rigid-ion Morse (force field) predicts that rhombohedral BaTiO3 (R3m) (at 2.5 GPa) (remark: doubtful) has a cell volume per atom of 12.6 Å³ per atom. In experiments on BaTiO3 (R3m) at ambient pressure, the volume is 12.84 Å³/atom (diffraction). PBEsol gives cubic cadmium(II) fluoride (-0.8% biaxial strain in the (001) plane) (remark: without LO-TO splitting) a maximum zone-center phonon frequency (no LO-TO splitting) of 312 1/cm. Experimentally, unstrained CdF2 (Fm-3m) has a highest zone-centre phonon of 315 cm⁻¹ (300 K, Raman scattering). r2SCAN gives B2 TiRu (Pm3̄m, #221) a cell volume per atom of 14.4 Å³ per atom. In the lab, it shows a volume of 14.42 Å³/atom (diffraction). PBE predicts that MoTaW₂ (P4/mmm, #123) has a formation enthalpy of -0.07 eV atom⁻¹. PBEsol predicts that Mg3STe2 (I-4m2) (remark: without LO-TO splitting) has a maximum zone-center phonon frequency (no LO-TO splitting) of 312 1/cm. LAK gives ScAg₂Al (Fm3̄m, #225) (on the lattice of LiAg2Al) a theoretical band gap of 0.00 eV. PBE gives ordered K₀.₇₅Li₀.₂₅I (Pm3̄m, #221) (remark: doubtful: the cell and its end members may not have kept one structure) an E_mix (ref. KI and LiI, both Fm3̄m) of 65.54 meV atom⁻¹. PET-MAD-S 1.6 (machine-learned potential) predicts that Hf₃WAl₂C₂ (P3m1, #156) has an elastic tensor component C44 of 127.5 GPa, a Poisson's ratio ν_H in the Hill approximation of 0.190, a polycrystalline longitudinal elastic wave velocity v_l of 5.321 km s⁻¹, a speed of sound (shear waves, polycrystal) of 3.292 km s⁻¹ and a θ_D from elastic constants of 434.0 K. SevenNet-l3i5 (machine-learned potential) gives CdCSe₃ (R3̄c, #167) (remark: doubtful: it relaxed to a cell whose proportions differ from the given one's by over 8%) a minimum optical phonon frequency ω_min at the Γ point (imaginary modes negative) of -31.62 1/cm. r2SCAN predicts that Cd₂SnSSe₂ (I4mm, #107) has a formation enthalpy of -0.56 eV atom⁻¹. LAK gives w-aluminum nitride (+2% biaxial strain in the (0001) plane) a cell volume per atom of 10.8 Å³ per atom. In the lab, unstrained AlN (P63mc) shows a volume of 10.43 Å³/atom (diffraction). PBEsol predicts that Sr₂CaNSb (P4/mmm, #123) (remark: doubtful: the cell and its end members may not have kept one structure) has an E_mix (ref. Ca₃NSb and Sr₃NSb, both Pm3̄m) of 13.86 meV atom⁻¹. GW (G0W0@PBE) gives rock-salt MgS (Fm-3m) a theoretical band gap of 4.28 eV. r2SCAN+rVV10 gives beta-sodium azide (+0.8% biaxial strain in the (0001) plane) an E_strain of 0.226 meV atom⁻¹ and an avg. in-plane stress (+ = tension) of 0.398 GPa. RPBE predicts that ordered Sn₀.₅Ge₀.₂₅Si₀.₂₅ (P4̄m2, #115) (+2% uniaxial strain along [001]) has an E_strain of 2.210 meV atom⁻¹ and a stress along the uniaxial loading direction (positive for tension) of 1.243 GPa. r2SCAN predicts that W₂Mo (I4/mmm, #139) (remark: without LO-TO splitting) has a maximum zone-center phonon frequency (no LO-TO splitting) of 256 1/cm. LDA gives ordered Ga₀.₇₅Al₀.₂₅Sb (P4̄3m, #215) a theoretical band gap of 0.40 eV. RPBE gives 1T-lithium titanium disulfide (P3̄m1, #164) a formation enthalpy of -1.36 eV atom⁻¹. HSE06@PBE predicts that rorisite (CaFCl) (P4/nmm) (-1.5% biaxial strain in the (001) plane) has a theoretical band gap of 7.34 eV. PBEsol gives mercuric telluride (F4̄3m, #216) a polycrystalline longitudinal elastic wave velocity v_l of 2.786 km s⁻¹, a speed of sound (shear waves, polycrystal) of 1.336 km s⁻¹ and a θ_D from elastic constants of 137.0 K. Measurements on it find a longitudinal speed of sound of 2.76 km/s (298 K) and a Debye temperature of 142 K (sphalerite, 0 K). LDA predicts that zinc-blende BP (F-43m) has a cell volume per atom of 11.3 Å³ per atom. In experiments on it, the volume is 11.77 Å³/atom (diffraction). PBEsol predicts that matlockite-type PbFI has a shear modulus (VRH average) of 12.11 GPa, an E_Hill of 30.16 GPa, an elastic tensor component C11 of 59.71 GPa, an elastic tensor component C12 of 21.39 GPa and an elastic tensor component C13 of 13.59 GPa. r2SCAN predicts that Hf2ZrC2N (P-3m1) has an elastic tensor component C33 of 496.8 GPa, an elastic tensor component C44 of 192.4 GPa, a Drude ħω_p (rms average over x, y and z) of 5.282 eV, an ab-plane unscreened plasma frequency of 5.831 eV, an intraband plasma frequency ω_p (E ∥ c) of 3.961 eV and a directionally averaged resistivity–mean free path product of 16.44 10⁻¹⁶ Ω m². PBEsol predicts that Ni3Sn-type Mg₀.₇₅Cd₀.₂₅ has a B_0 of 44 GPa.